In experiments on GaSe (P63/mmc), the volume is 24.13 Å³/atom (diffraction). With HSE06+D3, we obtain for γ′-gallium selenide an atomic volume of 25.1 Å³/atom.